Simulation summary

compound, space group, case, theory, remark, result, measured
Ba3Y4O9, R3, "Au substituting for Y (site 4 of 4), 25% Au", r²SCAN, -, theoretical largest eigenvalue gap in the neighborhood of the Fermi level 1.150 eV; theoretical E_LUMO − E_HOMO 1.061 eV, "undoped Ba3Y4O9 (R3): band gap = 5.59 eV (powder, diffuse reflectance)"
(001) Sc4CSn2 surface, I4/mmm, d_slab = 14.8 Å, HSE, -, E_vac − E_VBM 3.76 eV, -
Ga8Pt6Ge, R-3, "Fe-on-Pt substitution (FePt), 1/12 substitution", HSE, -, electronic DOS in a window of about ±0.4 eV centered on the Fermi energy 0.201 states/eV per atom, -
Pd4Hf3Si4, Immm, "Ge-on-Si substitution (GeSi) (next to 6 Hf, 2 Pd and 1 Si), 25% Ge substitution", r²SCAN, -, "length of lattice vector a 3.972 Å; b lattice parameter 6.777 Å; lattice constant c 13.13 Å; ⟨d_NN⟩ (dopant site, 9-fold coordination) 2.761 Å; lattice volume change on a per-atom basis 1.278 %", -
RuKTeO6, P312, -, HSE, not the ground state, volume per atom 15.6 Å³/atom, -
Cd3S2Te, Fdd2, -, HISS, -, theoretical largest eigenvalue gap in the neighborhood of the Fermi level 2.016 eV; theoretical E_LUMO − E_HOMO 2.016 eV, -
(11-20) Al5Ag2Ni surface, R3m, d_slab = 7.1 Å, HSE12, -, theoretical E_gap 0.00 eV, -
(010) Hg2Cd2STe3 surface, Cm, d_slab = 9.0 Å, GGA-PBEsol, -, E_vac − E_VBM 5.24 eV, -
MoVNbHfO6, R3, -, SCAN+rVV10, -, highest spin moment of any atom 2.294 Bohr magnetons, -
(10-10) In5Sr surface, P6/mmm, d_slab = 4.5 Å, r²SCAN+rVV10, doubtful, work function 4.20 eV, -
CoPt2Al4, C2/m, -, r²SCAN+rVV10, -, electronic DOS in a window of about ±0.4 eV centered on the Fermi energy 0.203 states/eV per atom, -
Sn4HfS9Se, -, "neutral Se-on-S antisite (SeS) (site 3 of 9) in a sheet, 30-site supercell", GGA-PBEsol, -, electron affinity χ 5.61 eV, -
Mg2CrMn3S8, R-3m, "P substituting for S (next to 1 Mg and 3 Mn), 1 in 16", r²SCAN, -, electronic DOS in a window of about ±0.4 eV centered on the Fermi energy 0.288 states/eV per atom; spin polarization P close to the Fermi level 99.87 %; total spin magnetic moment of the cell 29 Bohr magnetons; highest spin moment of any atom 3.993 Bohr magnetons, -
PdGd2BaO5, P4/mbm, "Rb-on-Ba substitution (RbBa), 1/4 substitution", HSE, -, theoretical largest eigenvalue gap in the neighborhood of the Fermi level 3.749 eV; theoretical E_LUMO − E_HOMO 0.000 eV; total spin magnetic moment of the cell 55 Bohr magnetons; highest spin moment of any atom 6.848 Bohr magnetons, -
Hf4C3S, R-3m, "neutral C-on-S antisite (CS), 32-site supercell", r²SCAN, -, electronic DOS in a window of about ±0.4 eV centered on the Fermi energy 0.210 states/eV per atom, -
(001) ZnSr2O3 surface, C2/c, d_slab = 17.7 Å, optB88-vdW, doubtful: it includes the strain energy of another functional's geometry, surface energy 1.22 J/m2, -
MgCdZn6O8, Pm, "neutral Cd interstitial, 32-atom cell", DD-r²SCANH, -, theoretical E_LUMO − E_HOMO 1.530 eV, -
Zr2Ta3C5, I4/mmm, "(110) surface, 9.1 Å film", optB86b-vdW, doubtful: it includes the strain energy of another functional's geometry, surface energy 1.78 J/m2, -
YAl, Pm-3m, "Sr substituting for Y, 1 in 16", MS0, -, substitutional energy 1.13 eV, -
Zr2Ta2WC5, C2/m, "O substituting for C (next to 3 Ta and 3 Zr), 1 in 15", r²SCAN, -, substitutional energy -3.26 eV, -
(10-10) InPdLa surface, P-62m, d_slab = 19.7 Å, GGA-PBEsol, -, work function 2.87 eV, -
InAuNiSn, C2/m, "(010) surface, 8.3 Å film", GGA-PBEsol, -, work function 4.40 eV, -
BiSbOS2, Cm, -, WC, doubtful, directional harmonic mean hole mass ⟨1/m_h*⟩⁻¹ 0.711 m_e, -
Cu2SeTe, I-42d, -, r²SCAN, -, formation enthalpy -0.13 eV/atom, -
Fe2Ge8As3P5, P1, -, r²SCAN+rVV10, doubtful, 589 nm extinction coefficient 1.065, -
PtLa, Fm-3m, -, rev-vdW-DF2, -, volume per atom 27.4 Å³/atom, -
PdPt2Te6, P-31m, -, GGA-PBEsol, -, bulk modulus B_0 64 GPa, -
(10-10) Ga2ZnAu2La surface, P-3m1, d_slab = 11.4 Å, PET-MAD-S 1.6 (machine-learned potential), -, surface energy 1.09 J/m2, -
antimony thiophosphate (SbPS4), C222_1, "(110) surface plane, d_slab = 10.9 Å", GGA-PBEsol, "doubtful: the cells may differ in a second way, such as a distortion that only some of them made, so their differences needn't come from the stated change", E_vac − E_VBM 6.07 eV, -
PdCo3Fe4, I4_1/amd, -, GGA-PBEsol, -, volume per atom 11.6 Å³/atom, -
RuNbP, Pnma, -, HSE, doubtful: it includes the strain energy of another functional's geometry, formation enthalpy -1.07 eV/atom, -
Ga5Al3TeSe7, P3m1, -, MACE-MPA-0+D3(BJ) (machine-learned potential), -, single-crystal elastic constant C44 12.59 GPa; Poisson's ratio (Voigt–Reuss–Hill average) 0.272, -